When orthorhombic Zr₂In (No. 63) is calculated with r2SCAN meta-GGA, the lattice constant a is 5.060 Å, the lattice constant b is 8.767 Å, the lattice constant c is 6.052 Å, the density is 7.355 g/cm³, the mean distance to the nearest neighbour is 2.956 Å and the mean distance from In to its 11 nearest neighbours is 3.142 Å. When gallium on the antimony site in rhombohedral Sb₂Se₂Te (No. 166) (substituted fraction x = 1/26) is calculated with r2SCAN+D3(BJ), the lattice constant a is 4.111 Å, the lattice constant c is 29.84 Å, the mean distance from the doped site to its 6 nearest neighbours is 3.136 Å and the change in volume per atom is 0.607 %. When Nb3Pd2 (I4/mmm) is calculated with r2SCAN meta-GGA, the lattice constant a is 2.800 Å and the lattice constant c is 21.09 Å. When a 2D slab of InS (indium monosulfide) is calculated with r2SCAN meta-GGA, the lattice constant a is 3.880 Å, the mean distance to the nearest neighbour is 2.527 Å, the height between the outermost atoms is 5.141 Å and the mean distance from S to its 3 nearest neighbours is 2.527 Å. When monoclinic Sr₃Pd₇Si₂ (No. 12) is calculated with DFT (PBEsol), the lattice constant a is 9.802 Å, the lattice constant b is 5.659 Å and the lattice constant c is 8.740 Å. When bismuth on the phosphorus site in orthorhombic Ag₃PSe₄ (No. 31) (substituted fraction x = 1/4) is calculated with r2SCAN meta-GGA, the lattice constant a is 8.131 Å, the lattice constant b is 7.233 Å, the lattice constant c is 6.869 Å, the mean distance from the doped site to its 4 nearest neighbours is 2.660 Å and the change in volume per atom is 3.586 %. We ran r2SCAN meta-GGA on titanium on the hafnium site (12-fold site) in a sheet of HfSTe (substituted fraction x = 1/12) and found that its lattice constant a is 3.761 Å, its lattice constant b is 6.560 Å, its height between the outermost atoms is 3.766 Å, its mean distance from the doped site to its 2 nearest neighbours is 2.469 Å and its change in area per atom is -0.762 %. We ran r2SCAN meta-GGA on orthorhombic ZrNiGe (No. 62) and found that its lattice constant a is 6.560 Å, its lattice constant b is 3.878 Å, its lattice constant c is 7.331 Å, its density is 7.927 g/cm³, its mean distance to the nearest neighbour is 2.520 Å and its shortest distance between two atoms is 2.405 Å. Measurements on it find a = 6.553, b = 3.883, c = 7.36 Å (quoted from experiment, on the paper's own axes). We ran r2SCAN meta-GGA on In substituting for Ge (site 2 of 2) in SnGeTe2 (Pm) (1 in 8) and found that its lattice constant a is 4.530 Å, its lattice constant b is 4.352 Å, its lattice constant c is 12.54 Å, its mean distance from the doped site to its 6 nearest neighbours is 3.189 Å and its change in volume per atom is -0.396 %. When BaPt2Ga2 (P4/nmm) is calculated with r2SCAN meta-GGA, the lattice constant a is 4.494 Å and the lattice constant c is 10.41 Å. We ran r2SCAN meta-GGA on iodine on the selenium site (next to 4 Zn) in trigonal HgZn₂SeTe₂ (No. 156) (substituted fraction x = 1/6) and found that its lattice constant a is 4.385 Å, its lattice constant c is 21.36 Å, its mean distance from the doped site to its 4 nearest neighbours is 2.970 Å and its change in volume per atom is 3.108 %. We ran DFT (PBEsol) on lanthanum on the barium site (site 2 of 2) in trigonal Ba₃NbFe₂O₉ (No. 164) (11.1% La-doped) and found that its lattice constant a is 5.580 Å, its lattice constant c is 6.868 Å, its mean distance from the doped site to its 12 nearest neighbours is 2.713 Å and its change in volume per atom is -0.585 %. We ran r2SCAN meta-GGA on MgZn7S5Se3 (Cm) and found that its lattice constant a is 26.42 Å, its lattice constant b is 3.907 Å and its lattice constant c is 6.769 Å. We ran HSE06 hybrid DFT on cubic IrSbTe (No. 198) and found that its lattice constant a is 6.403 Å, its density is 11.17 g/cm³, its mean distance to the nearest neighbour is 2.650 Å and its mean distance from Te to its 4 nearest neighbours is 2.695 Å. Measurements on it find a = 6.397 Å (pyrite type, 298 K, ordered) and a density of 11.2 g/cm³ (pyrite type, 298 K, ordered, X-ray density). We ran r2SCAN+D3(BJ) on nitrogen on the sulfur site in hexagonal WSSe (No. 187) (substituted fraction x = 1/8) and found that its lattice constant a is 3.216 Å, its lattice constant c is 12.69 Å, its mean distance from the doped site to its 3 nearest neighbours is 2.021 Å and its change in volume per atom is -1.372 %. When monoclinic Ge₄Si (No. 8) is calculated with r2SCAN meta-GGA, the lattice constant a is 13.18 Å, the lattice constant b is 3.975 Å and the lattice constant c is 9.734 Å. We ran HSE06 hybrid DFT on yttrium on the barium site in monoclinic BaTiO₃ (barium titanate) (No. 11) (substituted fraction x = 1/6) and found that its lattice constant a is 5.668 Å, its lattice constant b is 5.349 Å, its lattice constant c is 6.637 Å, its mean distance from the doped site to its 5 nearest neighbours is 2.220 Å and its change in volume per atom is -2.271 %. We ran r2SCAN meta-GGA on monoclinic Ba₇Au₂In₂ (No. 12) and found that its lattice constant a is 9.211 Å, its lattice constant b is 12.87 Å and its lattice constant c is 8.166 Å. We ran r2SCAN meta-GGA on copper on the platinum site (next to 12 Pt) in cubic MgPt₇ (No. 225) (substituted fraction x = 1/28) and found that its lattice constant a is 7.851 Å, its mean distance from the doped site to its 12 nearest neighbours is 2.747 Å and its change in volume per atom is -0.651 %. We ran r2SCAN meta-GGA on monoclinic ScBi₂S₄Cl (No. 12) and found that its lattice constant a is 12.50 Å, its lattice constant b is 3.852 Å and its lattice constant c is 8.976 Å. We ran r2SCAN meta-GGA on Ga substituting for Ge (next to 4 Cu and 4 V) in ZrVCu2Ge4 (P4mm) (1 in 16) and found that its lattice constant a is 3.696 Å, its lattice constant c is 8.902 Å, its mean distance from the doped site to its 8 nearest neighbours is 2.599 Å and its change in volume per atom is -0.095 %. When hexagonal Ti₃ZnN (No. 194) is calculated with r2SCAN meta-GGA, the lattice constant a is 5.682 Å and the lattice constant c is 4.878 Å. When monoclinic BaRh₂Si₂ (No. 14) is calculated with r2SCAN meta-GGA, the lattice constant a is 7.923 Å, the lattice constant b is 6.718 Å, the lattice constant c is 7.685 Å and the β of the conventional cell is 91.36 °. In experiments on BaRh2Si2 (P21/c), a = 7.926, b = 6.645, c = 7.679 Å (single crystal, single-crystal diffraction, on the paper's own axes). We ran r2SCAN meta-GGA on niobium on the hafnium site in monoclinic ScHf₂Co₄Si₄ (No. 12) (substituted fraction x = 1/6) and found that its lattice constant a is 7.449 Å, its lattice constant b is 12.47 Å, its lattice constant c is 3.742 Å, its mean distance from the doped site to its 12 nearest neighbours is 2.730 Å and its change in volume per atom is -0.673 %. We ran r2SCAN meta-GGA on layered perovskite distrontium ruthenate and found that its lattice constant a is 3.851 Å, its lattice constant c is 12.79 Å, its density is 5.957 g/cm³, its mean distance to the nearest neighbour is 2.115 Å and its mean distance from Ru to its 6 nearest neighbours is 1.976 Å. In experiments on it, a = 3.87, c = 12.74 Å (K2NiF4 type) and the density is 5.911 g/cm³ (K2NiF4 type). When triclinic Hg₄SSe₂Te (No. 1) is calculated with r2SCAN meta-GGA, the lattice constant a is 4.396 Å, the lattice constant b is 7.599 Å and the lattice constant c is 7.624 Å. When orthorhombic In₃GaAs₂Sb₂ (No. 25) is calculated with r2SCAN meta-GGA, the lattice constant a is 4.386 Å, the lattice constant b is 8.829 Å and the lattice constant c is 6.243 Å. We ran r2SCAN meta-GGA on gallium on the nickel site in tetragonal RhCoNiAl (No. 119) (substituted fraction x = 1/8) (remark: doubtful: the cell's symmetry or starting geometry may have kept it from a lower structure) and found that its lattice constant a is 4.109 Å, its lattice constant c is 5.810 Å, its mean distance from the doped site to its 12 nearest neighbours is 2.663 Å and its change in volume per atom is -0.023 %. When tetragonal Hf₂ZrAgN (No. 123) is calculated with r2SCAN meta-GGA, the lattice constant a is 4.404 Å and the lattice constant c is 4.465 Å. We ran r2SCAN meta-GGA on iron on the zirconium site (12-fold site) in tetragonal Zr₅Te₄ (No. 87) (substituted fraction x = 1/15) and found that its lattice constant a is 10.79 Å, its lattice constant c is 3.875 Å, its mean distance from the doped site to its 12 nearest neighbours is 3.088 Å and its change in volume per atom is -1.463 %. We ran HSE06 hybrid DFT on TlSe-type KInS2 (I4/mcm) and found that its lattice constant a is 7.875 Å, its lattice constant c is 6.729 Å, its density is 3.470 g/cm³, its mean distance to the nearest neighbour is 2.710 Å and its shortest distance between two atoms is 2.491 Å. Experimentally, it has a = 7.769, c = 6.672 Å (TlSe type, normal conditions). When CaCO3 (P-1) is calculated with r2SCAN meta-GGA, the lattice constant a is 3.839 Å, the lattice constant b is 5.015 Å and the lattice constant c is 6.525 Å.